Calculated properties

Crystal	Space group	System	Method	Atomic volume [Å³ per atom]	experiment
orthorhombic La2Ru2Br (lanthanum ruthenium bromide)	Amm2, no. 38	nonmagnetic calculation	r²SCAN+rVV10	26.9	-
tetragonal Cs2CoPdF6 (cesium cobalt palladium fluoride)	P4/mmm, no. 123	-	r²SCAN+U	15.9	-
trigonal LiSrGaN2 (lithium strontium gallium nitride)	P3m1, no. 156	-	r2SCAN	12.8	LiSrGaN2 (C2/m): volume = 13.00 Å³/atom (diffraction)
orthorhombic LiRh2B2 (lithium rhodium boride)	Fddd, no. 70	-	r2SCAN	13.4	-
ScZrCoNi	F-43m	-	PBE	16.0	-
trigonal KGe2Te2	P-3m1, no. 164	-	r²SCAN+rVV10	32.7	-
rhombohedral LuAcO3 (lutetium actinium oxide)	R-3c, no. 167	-	HSE06	15.4	-
δ-AuSn	P6_3/mmc, no. 194	-	r²SCAN+rVV10	22.6	volume = 22.35 Å³/atom (diffraction)
tetragonal LiSrInAs2 (lithium strontium indium arsenide)	I-4m2, no. 119	-	r2SCAN	23.8	-
tetragonal KTl8InS6 (potassium thallium indium sulfide)	I4/m, no. 87	-	r²SCAN+rVV10	27.2	-
monoclinic MnSnO4 (manganese tin oxide)	P2/c, no. 13	-	r2SCAN	10.4	-
Li2MgS2	Pna21	-	r2SCAN	18.0	-
rhombohedral RbScS2 (rubidium scandium sulfide)	R-3m, no. 166	-	PBE	24.6	volume = 23.98 Å³/atom (293 K, diffraction)
tetragonal Ba3Mn4Rh2As6 (barium manganese rhodium arsenide)	I4/mmm, no. 139	-	r2SCAN	22.7	-
monoclinic Ni2Se3S	P2/m, no. 10	-	r2SCAN	18.0	-
RbSrCl3	P4/mmm	-	r²SCAN+rVV10	31.3	-
monoclinic FrLu2BiSe6 (francium lutetium bismuth selenide)	Cm, no. 8	-	HSE06+D3	28.9	-
hexagonal NbFe3B2 (niobium iron boride)	P6/mmm, no. 191	-	PBE	10.2	-
orthorhombic BaCdOS	Cmcm, no. 63	-	r2SCAN	21.8	-
tetragonal NaSrN (sodium strontium nitride)	P4/nmm, no. 129	-	r2SCAN	17.1	-
tetragonal BaHg2P2 (barium mercury phosphide)	I4_1/amd, no. 141	-	r2SCAN	30.6	-
NaDyTi2O6	Imm2	-	r2SCAN	11.0	-
cubic Co2P (cobalt phosphide)	Fm-3m, no. 225	-	r²SCAN+rVV10	11.0	Co2P (Pnma): volume = 10.92 Å³/atom (diffraction)
rhombohedral Fe-Pt-Al compound Fe6PtAl	R-3m, no. 166	-	r2SCAN	12.6	-